Compound  Space group  System  lab value  Functional  Remark  Result
CSiO₄  I4₁md, No. 109  +1.2% uniaxial strain along [110]  -  HSE06@PBE  -  theoretical minimum vertical band gap 7.054 eV
chalcopyrite AgGaS₂  I4̄2d, No. 122  -  electronic permittivity 5.7 (optical reflectivity), refractive index 2.4 (chalcopyrite, mid-infrared)  DFT (r2SCAN)  -  average high-frequency dielectric constant 6.441; mean long-wavelength refractive index 2.538
PtGe  P3̄m1, No. 164  on the lattice of SnGe  -  DFT (r2SCAN)  -  average distance from each atom to its closest neighbor 2.469 Å; mean distance between the platinum site and the 4 closest atoms 2.499 Å
Zr₂N₂S  P6₃/mmc, No. 194  -1.5% uniaxial strain along [1-100]  -  DFT-LDA  -  average electron effective mass 0.42 mₑ
2H-SnS2  P-3m1  +1.6% biaxial strain in the (0001) plane, other dimensions held  unstrained SnS2 (CdI2 type, P-3m1): smallest direct gap 2.88 eV (single crystal, forbidden direct transitions, optical absorption)  BLYP+D3(BJ)  doubtful: it relaxed to a cell whose proportions differ from the given one's by over 8%  theoretical minimum vertical band gap 0.518 eV
ordered Mg₀.₇₅Zn₀.₂₅O  Pm3̄m, No. 221  -  -  PET-MAD-S 1.6 (machine-learned potential)  -  volume 9.4 Å3/atom
PbZnTe2  -  sheet, +0.5% biaxial strain in its plane  -  revPBE+D3(BJ)  doubtful  electron affinity (EA) 3.88 eV
In2AlSb2As  P3m1  +2.4% biaxial strain in the (0001) plane, other dimensions held  -  DFT (r2SCAN)  -  strain energy 13.08 meV/atom; mean in-plane normal stress in the tension-positive convention 2.675 GPa